Computed values

Q: What does LDA give for Al4HfZrC5 (R3m) (at 4.5 gigapascals)?
A: The volume change is -2.102 %.

Task: estimate the LDA+U result for a 2D sheet of CdSnBr6 (remark: doubtful).
Answer: hole conductivity effective mass (directional harmonic mean) 1.173 m0

Task: estimate the r2SCAN result for L11 PtAg (remark: doubtful: two programs disagree under PBEsol).
Answer: c 14.22 angstrom

Task: estimate the PBE result for In2AlGaN4 (P3m1).
Answer: effective mass of electrons 0.10 m0

Q: What does PBE give for B1 InN?
A: The average volume per atom is 13.3 Å3/atom.
In the lab, InN (P63mc) shows a volume of 15.39 Å³/atom (diffraction).

Task: estimate the r2SCAN+D3(BJ) result for Nb4VSe8 (P63/mmc) (at 8 gigapascals).
Answer: density of states within about 0.4 eV of the Fermi energy 0.327 states/eV per atom, spin polarization near the Fermi level 17.47 % and maximum site-projected spin moment 1.712 Bohr magnetons

Task: estimate the PBE+D3(BJ) result for Bi2Te3 (R-3m) (-2.25% biaxial strain in the (0001) plane, other dimensions held).
Answer: ⟨dNN⟩ 3.073 angstrom, shortest Bi nearest-neighbour distance 3.041 angstrom and maximum distance from Bi to its first-shell neighbors 3.200 angstrom

Task: estimate the PBE result for WMoN2 (P3m1) (-2.4% biaxial strain in the (0001) plane, other dimensions held).
Answer: density of states within about 0.2 eV of the Fermi energy 0.338 states/eV per atom, energy relative to the unstrained structure 34.69 meV per atom and average in-plane normal stress (+ tensile, − compressive) -23.11 GPa

Task: estimate the PBEsol result for SiGe5N8 (Pm) (+3% biaxial strain in the (001) plane).
Answer: hole conductivity effective mass (directional harmonic mean) 1.346 m0, energy relative to the unstrained structure 23.06 meV per atom and average in-plane normal stress (+ tensile, − compressive) 10.06 GPa

Q: What does PBE+D3 give for Na2O (Pn-3m) (on the lattice of Ag2O) (remark: without LO-TO splitting)?
A: The highest phonon wavenumber at q = 0 (without LO–TO splitting) is 548 1/cm.

Task: estimate the PBEsol result for InGa2AlO6 (Cm) (biaxially strained by +0.75% in the (010) plane).
Answer: average volume per atom 11.2 Å3/atom

Q: What does PBEsol give for a 2D sheet of MoReTe4 (+0.8% uniaxial strain along the shortest lattice vector)?
A: The work function Φ is 4.42 eV.